compound	space group	system	theory	remark	result	experiment
Pt5Li	P4/mmm	-	HSE	-	formation energy from the elements -0.2 eV per atom	-
YTiNi<sub>4</sub>Ga<sub>2</sub>	P-6m2, No. 187	-	SevenNet-l3i5 (machine-learned potential)	-	formation energy from the elements -0.6 eV per atom	-
Zr<sub>2</sub>VS<sub>2</sub>Se<sub>4</sub>	P3m1, No. 156	-	r2SCAN+D3(BJ)	-	volumetric mass density 4.949 g/cm^3; avg. NN distance r<sub>NN</sub> 2.573 Å; unit cell dimension a 3.650 Å; cell parameter along the c axis 17.84 Å; average V-site bond length (6 nearest neighbors) 2.499 Å	-
HgZn<sub>2</sub>S<sub>3</sub>	R3m, No. 160	-	AM05+U	-	m<sub>h</sub>* (harmonic average over directions) 0.391 m0	-
CdScAsSe	R3m, No. 160	-	GGA-PBEsol	-	second-order elastic constant C<sub>13</sub> 45.36 GPa; second-order elastic constant C<sub>33</sub> 76.67 GPa; second-order elastic constant C<sub>44</sub> 7.76 GPa; ν<sub>VRH</sub> 0.415; longitudinal wave velocity of the polycrystalline aggregate 3.823 km/s; polycrystalline shear wave velocity 1.454 km/s	-
ZnSc<sub>2</sub>O	R3m, No. 160	-	GGA-PBEsol	-	average volume per atom 15 Å³/atom	-
Zn<sub>3</sub>S<sub>2</sub>Te	I-4m2, No. 119	under uniaxial strain of -1% in the [001] direction	GGA-PBEsol	-	ΔE vs. the undeformed cell 0.359 meV/atom; σ (uniaxial, tension positive) -0.479 GPa	-
CaIn<sub>2</sub>PbBr<sub>6</sub>	R3, No. 146	-	SevenNet-0 (machine-learned potential)	-	lowest zone-centre optic mode frequency (negative when imaginary) 25.35 1/cm	-
Zn<sub>3</sub>V<sub>2</sub>O<sub>8</sub>	P-1, No. 2	-	r²SCAN	without LO-TO splitting	highest-frequency Γ mode without LO–TO splitting 908 1/cm	-
Gd<sub>3</sub>ScC	Pm-3m, No. 221	cell parameters taken from Gd<sub>3</sub>ScO	HSE	-	density of states within about 0.2 eV of the Fermi energy 0.747 states/eV per atom; near-E<sub>F</sub> spin polarization 41.36 %; max. atomic spin moment m<sub>s</sub> 7.164 Bohr magnetons	-
SrAuP	P-6m2, No. 187	-	WC	-	density of states within about 0.2 eV of the Fermi energy 0.197 states/eV per atom	-
IrCo<sub>2</sub>Si<sub>3</sub>	P4/mmm, No. 123	-	PET-OMAD-S (machine-learned potential)	-	average volume per atom 11 Å³/atom	-
Ti2SnS5Se	P3m1	-	HSE	doubtful: it includes the strain energy of another functional's geometry	formation energy from the elements -1.1 eV per atom	-
zinc-blende GaAs	-	-	r²SCAN	-	average volume per atom 23 Å³/atom	volume 22.59 Å³/atom (diffraction)
2H-Si	-	uniaxial ε_[0001] = +1%, ε<sub>⊥</sub> = 0	r²SCAN	-	ΔE vs. the undeformed cell 1.405 meV/atom; σ (uniaxial, tension positive) 2.227 GPa	-
SiGe	R-3m	+1.5% biaxial strain in the (0001) plane, other dimensions held	WC	-	calculated E<sub>g</sub> 0.3 eV	Si0.5Ge0.5 (alloy, amorphous): optical gap 1.43 eV (film, hydrogenated a-Si,Ge:H, about 50 at.% Ge, magnetron sputtered, Tauc plot)
InGa<sub>4</sub>P<sub>2</sub>Sb<sub>3</sub>	R3m, No. 160	-	rev-vdW-DF2	-	density of states within about 0.2 eV of the Fermi energy 0.036 states/eV per atom	-
ZnNbCu<sub>4</sub>	F-43m, No. 216	cell parameters taken from MgNbCu<sub>4</sub>	PBEsol+SOC	-	density of states within about 0.2 eV of the Fermi energy 0.886 states/eV per atom	-
Ba2SrAs2	P-3m1	-	N12	-	incompressibility 31 GPa	-
YScIn<sub>2</sub>N<sub>4</sub>	R-3m, No. 166	-	MACE-MPA-0 (machine-learned potential)	-	incompressibility 136 GPa	-
In<sub>7</sub>As<sub>2</sub>Bi<sub>5</sub>	R3m, No. 160	cell parameters taken from In<sub>7</sub>As<sub>2</sub>Sb<sub>5</sub>	HSE	-	calculated E<sub>g</sub> 0.0 eV	-
Ca<sub>2</sub>AgPt<sub>3</sub>	R-3m, No. 166	-	HSE	-	density of states within about 0.2 eV of the Fermi energy 0.423 states/eV per atom; Hill shear modulus 47.81 GPa; Young's modulus E in the Hill approximation 126.1 GPa; second-order elastic constant C<sub>11</sub> 200.0 GPa; second-order elastic constant C<sub>12</sub> 83.55 GPa; second-order elastic constant C<sub>13</sub> 75.30 GPa	-
LaRuRhAs<sub>2</sub>	I-4m2, No. 119	-	HSE	-	formation energy from the elements -1.1 eV per atom	-
Ga<sub>2</sub>AlBP<sub>4</sub>	Amm2, No. 38	under uniaxial strain of -3% in the [010] direction	HSE	-	calculated direct gap E<sub>g</sub>,dir 1.671 eV	-
CdBiP	C2, No. 5	-	r²SCAN	-	average Bi-site bond length (4 nearest neighbors) 2.927 Å	-
Lu6AlGaN2	Fm-3m	-	PET-OMat-S (machine-learned potential)	-	incompressibility 95 GPa	-
NSe2	Im-3	-	PET-OMat-S+D3(BJ) (machine-learned potential)	-	lowest zone-centre optic mode frequency (negative when imaginary) -35.06 1/cm	-
wolframite InNbO<sub>4</sub>	-	P = 2 GPa	r²SCAN	-	lowest zone-centre optic mode frequency (negative when imaginary) 121.2 1/cm	-
MgTi<sub>2</sub>Rh<sub>3</sub>	P4/mmm, No. 123	-	GGA-PBEsol	-	incompressibility 164 GPa	-
Sr<sub>2</sub>SnTe<sub>3</sub>	Immm, No. 71	-	GGA-PBEsol	doubtful	m<sub>h</sub>* (harmonic average over directions) 0.381 m0	-
MgCdZnO<sub>3</sub>	P3m1, No. 156	P = 10 GPa	PBEsol0	-	calculated E<sub>g</sub> 2.7 eV	-
V<sub>2</sub>MoO<sub>8</sub>	Cmm2, No. 35	-	r²SCAN	without LO-TO splitting	highest-frequency Γ mode without LO–TO splitting 1007 1/cm	-